{"formula": "Sn₂PbHgSeTe₃", "sg": "Amm2, No. 38", "xc": "SevenNet-0 (machine-learned potential)", "volume [Å3/atom]": 32}
{"formula": "potassium cadmium trichloride", "sg": "Pm3̄m, No. 221", "xc": "MACE-MPA-0 (machine-learned potential)", "volume [Å3/atom]": 29}
{"formula": "rock-salt lead selenide", "experiment": "volume = 28.71 Å³/atom (diffraction)", "xc": "r2SCAN", "volume [Å3/atom]": 30}
{"formula": "rhombohedral bismuth", "experiment": "volume = 35.39 Å³/atom (diffraction)", "xc": "PBEsol", "volume [Å3/atom]": 35}
{"formula": "NiSe", "sg": "P4/nmm", "experiment": "NiSe (P63/mmc): volume = 15.51 Å³/atom (diffraction)", "xc": "LDA", "volume [Å3/atom]": 16}
{"formula": "Y₄O₄TeSe", "sg": "Cmmm, No. 65", "xc": "PBEsol", "volume [Å3/atom]": 18}
{"formula": "cesium zirconium iodide", "sg": "Fm3̄m, No. 225", "xc": "PET-OMat-S (machine-learned potential)", "volume [Å3/atom]": 48}
{"formula": "Au₂PTe₃I₂", "sg": "Pm, No. 6", "xc": "PET-OMAD-S (machine-learned potential)", "volume [Å3/atom]": 28}
{"formula": "Cs2PdPt2Se4", "sg": "Fmmm", "xc": "r2SCAN", "volume [Å3/atom]": 30}
{"formula": "TlVC₂ (thallium vanadium carbide)", "sg": "R3m, No. 160", "xc": "PBE", "volume [Å3/atom]": 15}
{"formula": "NaBiSSe", "sg": "R3m, No. 160", "xc": "PET-MAD-S 1.6 (machine-learned potential)", "volume [Å3/atom]": 25}
{"formula": "bcc niobium", "experiment": "volume = 18.56 Å³/atom (diffraction)", "xc": "WC", "volume [Å3/atom]": 18}
{"formula": "HfWO₄ (hafnium tungsten oxide)", "sg": "Pmn2₁, No. 31", "xc": "r2SCAN", "volume [Å3/atom]": 12}
{"formula": "ordered PbTe₀.₅S₀.₅", "sg": "P4/mmm, No. 123", "xc": "WC", "volume [Å3/atom]": 30}
{"formula": "Pd₄SeO₃", "sg": "I4̄2m, No. 121", "xc": "PBEsol", "volume [Å3/atom]": 14}
{"formula": "Re₂Cr intermetallic", "sg": "P3̄m1, No. 164", "xc": "PBE", "volume [Å3/atom]": 14}